DFT results

compound & space group & system & method & remark & result & experimental value \\
\hline
Pd2NbHf5 & I4/mmm, tetragonal & - & SCAN+rVV10 & doubtful: it includes the strain energy of another functional's geometry & energy of formation -0.38 eV/atom & - \\
In2Zn5S8 & I-4m2, tetragonal & - & DFT-PBEsol & - & hole mass (harmonic mean over directions) 0.463 m_e; shear modulus (Hill average) 27.51 GPa; Young's modulus (Hill average) 71.30 GPa; elastic constant C11 102.8 GPa; elastic constant C12 24.39 GPa; elastic constant C13 47.13 GPa & - \\
Y2TeSeH2 & P-6m2, hexagonal & - & DFT (LDA) & - & volume 16.8 Å³/atom & - \\
AlAu2BSe4 & I-4, tetragonal & - & AK13 & - & mean electron mass 0.14 m_e & - \\
Ga4HgP4Se & R3m, rhombohedral & - & PET-MAD-S 1.6 (machine-learned potential) & - & bulk modulus 72 GPa & - \\
NbLuO4 & Pban, orthorhombic & - & DFT-PBEsol & doubtful & mean electron mass 2.98 m_e & - \\
NiPt & R-3m, rhombohedral & +0.5% biaxial strain parallel to (11-20) & r2SCAN+rVV10 & - & volume 13.3 Å³/atom & - \\
Zr2O & P-3m1 & - & DFT-r2SCAN & - & phonon-limited resistivity at 300 K 24.1 μΩ cm & - \\
Ti3Te & P6_3/mmc, hexagonal & - & OFR2 & - & volume 17.3 Å³/atom & - \\
CaAgRbH4 & I4mm, tetragonal & - & BLYP & without LO-TO splitting & top optical phonon 1488 cm-1 & - \\
V2YLaO8 & I-4m2, tetragonal & - & AM05 & - & energy of formation -3.09 eV/atom & - \\
Bi2AlGa & R3m, rhombohedral & - & vdW-DF & without LO-TO splitting & top optical phonon 262 cm-1 & - \\
α-WCl6 & - & pressure: 2 GPa & HSE06+D3 & - & volume 23.9 Å³/atom & WCl6 (R-3) at ambient pressure: volume 25.50 Å³/atom (diffraction) \\
Lu2MgGeO6 & R3, rhombohedral & -1.2% biaxial strain parallel to (0001) & DFT-PBEsol & - & energy relative to the unstrained cell 3.825 meV/atom; mean in-plane stress, positive in tension -4.646 GPa & - \\
PrIrSi & P4/nmm & - & DFT-PBEsol & - & lowest optical phonon at the zone centre (negative if imaginary) 101.3 cm⁻¹ & - \\
ScCsS2 & R-3m, rhombohedral & - & rSCAN & - & computed smallest direct gap 2.717 eV & - \\
CdAgCuSiS2Te2 & C2, monoclinic & - & DFT-HSE06 & - & energy of formation -0.41 eV/atom & - \\
Al2NiZn3La2 & P3m1, trigonal & - & DFT (LDA) & - & density of states within about 0.2 eV of the Fermi level 0.646 states/eV per atom & - \\
NiO & R-3m, rhombohedral & - & BLYP & - & energy of formation -0.78 eV/atom & formation enthalpy -239.7 kJ/mol (powder, 298 K, experimental value from Kubaschewski's thermochemical tables) \\
Cd4MgAgLa & P4/mmm, tetragonal & - & DFT-PBEsol & - & lowest optical phonon at the zone centre (negative if imaginary) 23.73 cm⁻¹ & - \\
PbLaO2Br & I4mm, tetragonal & +2% biaxial strain parallel to (001) & DFT-r2SCAN & - & volume 22.7 Å³/atom & - \\
W2InNaO8 & P-3m1, trigonal & - & DFT-PBEsol & - & static permittivity 7.4 & - \\
AlCaSbO & P6_3mc, hexagonal & - & DFT-PBEsol & - & computed band gap 1.29 eV & - \\
Li3SbTe4 & I-42m & - & DFT-PBEsol & doubtful & mean electronic relative permittivity 8.777; long-wavelength refractive index (mean over directions) 2.963 & - \\
CuPN2 & I-42d & - & DFT (LDA) & - & volume 9.2 Å³/atom & - \\
ScY3Sr2O8 & Pmn2_1, orthorhombic & - & r2SCAN+D3(BJ)-ATM & - & mean electronic relative permittivity 3.949; long-wavelength refractive index (mean over directions) 1.987 & - \\
MgZrN2 & R-3m & -2% biaxial strain in the (0001) plane & GW (G₀W₀@r2SCAN) & - & computed band gap 1.65 eV & - \\
Cd2Zn3O5 & I-4m2 & - & DFT-HSE06 & - & computed band gap 1.59 eV & Cd0.4Zn0.6O (alloy, wurtzite, P63mc): optical gap 2.95 eV (direct, electrodeposited polycrystalline film, optical transmission) \\
GaInIr2 & P4/mmm, tetragonal & - & MACE-MPA-0 (machine-learned potential) & without LO-TO splitting & top optical phonon 204 cm-1 & - \\
BTeF & Amm2, orthorhombic & - & HSE06+D3 & - & density 3.389 g/cm³; mean distance to the nearest neighbour 1.602 Å; lattice constant a 3.527 Å; lattice constant b 7.411 Å; lattice constant c 5.901 Å; mean distance from the Te site to its 2 nearest neighbours 2.175 Å & - \\
Zn3Hg3S4Se2 & P3m1, trigonal & - & PET-MAD-S 1.6 (machine-learned potential) & - & energy of formation -0.56 eV/atom & - \\
PbSiGe6 & I-4, tetragonal & +3% biaxial strain parallel to (001) & optB86b-vdW & - & computed band gap 0.00 eV & - \\